Computed values

| Compound | Symmetry | System | Method | Remark | Result | lab value |
|---|---|---|---|---|---|---|
| tetragonal GeSi₂ | I4₁/amd, #141 | - | LDA | - | average volume per atom 20.5 Å³ per atom | - |
| trigonal GaAl₂As₂Sb | P3m1, #156 | - | HSE06 | - | elastic constant C13 32.71 GPa; elastic constant C33 136.5 GPa; elastic constant C44 35.38 GPa; Hill-averaged Poisson ratio 0.248; theoretical Vickers hardness (Hv, empirical model) 6.018 GPa; longitudinal acoustic velocity (polycrystalline average) 5.210 km/s | - |
| orthorhombic ordered WSi₀.₇₅Ge₁.₂₅ | Imm2, #44 | - | PBEsol | without LO-TO splitting | highest phonon wavenumber at q = 0 (without LO–TO splitting) 363 1/cm | - |
| tetragonal ordered BeSn₀.₅Si₀.₅P₂ | I-4, #82 | - | PBEsol | - | elastic constant C13 58.10 GPa; elastic constant C33 143.8 GPa; elastic constant C44 71.23 GPa; Hill-averaged Poisson ratio 0.225; longitudinal acoustic velocity (polycrystalline average) 7.030 km/s; polycrystalline shear wave velocity 4.187 km/s | - |
| KCoO2 | P4/nmm | - | HSE06 | not the ground state | average volume per atom 14.5 Å³ per atom | volume = 14.36 Å³/atom (diffraction) |
| rhombohedral MgCdZnSe₃ | R3m, #160 | - | r2SCAN | - | conduction-band effective mass 0.15 mₑ | - |
| monoclinic PbCd₃Zn₂Se₆ | Cm, #8 | - | HISS | - | average volume per atom 27.0 Å³ per atom | - |
| monoclinic Y₆In₃PN₂ | C2/m, #12 | - | HSE06 | - | average volume per atom 22.7 Å³ per atom | - |
| tetragonal ordered In₀.₄Ga₀.₄Al₀.₂P | I-4m2, #119 | lattice fixed to that of In₂Ga₂AlAs₅ | PBEsol | - | theoretical smallest valence-to-conduction band gap at the same k-point 0.626 eV | - |
| delta-Pd2Al3 | P-3m1 | +1% biaxial strain in the (11-20) plane | PET-OMat-S (machine-learned potential) | without LO-TO splitting | highest phonon wavenumber at q = 0 (without LO–TO splitting) 312 1/cm | - |
| rhombohedral graphite (carbon) | - | uniaxial [11-20] strain of +2% | rVV10 | without LO-TO splitting | highest phonon wavenumber at q = 0 (without LO–TO splitting) 1511 1/cm | unstrained C (diamond, Fd-3m): highest zone-centre phonon = 1332 cm⁻¹ (single crystal, T2g, Raman) |
| A15 niobium-tin | Pm-3n, #223 | uniaxial [111] strain of -2% | HSE06 | - | theoretical band gap 0.00 eV | unstrained Nb3Sn (A15, Pm-3n): band gap = 0 eV (a metal, no gap) |